Simulation summary

We ran SG4 on stannite Ag2ZnGeS4 and found that its theoretical smallest direct gap is 0.568 eV. Experimentally, it has a band gap of 2.5 eV (tetragonal).
When tetragonal Ga4CO4 (I-4, no. 82) is calculated with SCAN+rVV10, the theoretical smallest direct gap is 2.486 eV.
When wurtzite Si0.5Ge0.5 (P6_3mc, no. 186) (under +3.6% shear between [11-20] and [0001]) is calculated with RS-DDH, the theoretical smallest direct gap is 0.847 eV.
When rhombohedral Cd2Zn3S3Se2 (R3m, no. 160) is calculated with HSE06 hybrid DFT, the theoretical smallest direct gap is 1.717 eV.
When rhombohedral Rb4MgP2 (R-3m, no. 166) is calculated with DFT-LDA, the theoretical smallest direct gap is 0.600 eV.
We ran GW (G0W0@r2SCAN) on tetragonal LiAgGa2S4 (I-42m, no. 121) ((001) in-plane biaxial strain of -1.2%) and found that its theoretical smallest direct gap is 3.017 eV.
When tetragonal LiHg2AlSe4 (I-4, no. 82) ((110) in-plane biaxial strain of +3%) is calculated with GGA-PBEsol, the theoretical smallest direct gap is 0.692 eV.
When monoclinic SrTa2O6 (C2/m, no. 12) is calculated with DFT-LDA, the theoretical smallest direct gap is 4.033 eV. In the lab, SrTa2O6 (orthorhombic, Pnma) shows a band gap of 4.4 eV.
We ran evGW@r2SCAN on monoclinic Rb2YScSe4 (P2/m, no. 10) (+2.4% uniaxial deformation along [001], cell otherwise fixed) and found that its theoretical smallest direct gap is 3.843 eV.
We ran HSE06 hybrid DFT on tetragonal MgNa2SnTe4 (I-4, no. 82) (lattice fixed to that of MgAg2SnTe4) and found that its theoretical smallest direct gap is 2.527 eV.
We ran r2SCAN meta-GGA on triclinic Zn2Ge2P2SbAs (P1, no. 1) (under biaxial strain of +2.4% in the (001) plane, other dimensions fixed) and found that its theoretical smallest direct gap is 0.535 eV.
When rhombohedral ZnPbO3 (R32, no. 155) is calculated with HSE06 hybrid DFT, the theoretical smallest direct gap is 1.143 eV.
We ran GGA-PBEsol on hexagonal GeO2 (under +4.5% shear between [1-100] and [11-20]) and found that its theoretical smallest direct gap is 3.365 eV. Experiment gives unstrained GeO2 (hexagonal, quartz type, P3121) a band gap of 6.6 eV.
We ran r2SCAN meta-GGA on orthorhombic Cd3SSe2 (Immm, no. 71) (remark: doubtful: the gap is so narrow that the bands may be crossed or inverted) and found that its theoretical smallest direct gap is 0.084 eV.
We ran r2SCAN meta-GGA on hexagonal AgCuGa2O4 (P-6m2, no. 187) ((0001) in-plane biaxial strain of -1.2%) and found that its theoretical smallest direct gap is 1.500 eV.
When orthorhombic ordered Ga0.5Al0.5N (Pmmn, no. 59) is calculated with DFT-LDA, the theoretical smallest direct gap is 2.266 eV.
We ran SCAN0 on tetragonal Rb2NaAuO (P4/mmm, no. 123) and found that its theoretical smallest direct gap is 2.619 eV.
We ran TASK on trigonal Ca3Mg2Cu2As4 (P-3m1, no. 164) and found that its theoretical smallest direct gap is 1.510 eV.
When monoclinic KSeO2H (P2_1/m, no. 11) (lattice fixed to that of KSeO2F) is calculated with RS-DDH, the theoretical smallest direct gap is 5.623 eV.
We ran DD-r2SCANH on rhombohedral Ag3SeF (R3, no. 146) (lattice fixed to that of Ag3SF) and found that its theoretical smallest direct gap is 1.872 eV.
When trigonal BaSrAg2P2 (P-3m1, no. 164) is calculated with HSE06 hybrid DFT, the theoretical smallest direct gap is 0.998 eV.
We ran HSE06 hybrid DFT on orthorhombic Ba4SiGeO8 (Pmn2_1, no. 31) (at 4 gigapascals) and found that its theoretical smallest direct gap is 6.413 eV.
When orthorhombic BiSbO3 (Pna2_1, no. 33) (uniaxial strain ε = +1.5% along [100]) is calculated with PBE0-1/3, the theoretical smallest direct gap is 4.667 eV.
When Rb2HOCl (P21/m) is calculated with GGA-PBEsol, the theoretical smallest direct gap is 3.639 eV.
When cubic Ba2ZrGeO6 (Fm-3m, no. 225) (lattice fixed to that of Ba2ZrSnO6) is calculated with GW (G0W0@r2SCAN), the theoretical smallest direct gap is 4.930 eV.
When Ga2AlPAs2 (Imm2) is calculated with HSE12, the theoretical smallest direct gap is 2.318 eV.
When Mg2Zn2SSe3 (R3m) is calculated with HISS+SOC, the theoretical smallest direct gap is 3.037 eV.
When trigonal Ti2SnS2Se4 (P3m1, no. 156) (lattice fixed to that of Hf2SnS2Se4) is calculated with HSE06+D3(BJ), the theoretical smallest direct gap is 0.780 eV.
When low-pressure Mg3BN3 ((10-10) in-plane biaxial strain of -0.8%) is calculated with HSEsol, the theoretical smallest direct gap is 2.357 eV.
When monoclinic W2SnS3Se3 (Cm, no. 8) ((001) in-plane biaxial strain of +0.8%) is calculated with r2SCAN50, the theoretical smallest direct gap is 2.644 eV.
When rhombohedral Sr3Lu4O9 (R3, no. 146) is calculated with Hartree-Fock, the theoretical smallest direct gap is 12.97 eV.
We ran r2SCAN50 on orthorhombic ordered ZnS0.4Se0.6 (Imm2, no. 44) (uniaxial strain ε = +1.2% along [010]) and found that its theoretical smallest direct gap is 5.238 eV. In the lab, ZnS0.4Se0.6 (alloy, F-43m) shows a band gap of 2.83 eV (film, optical transmittance).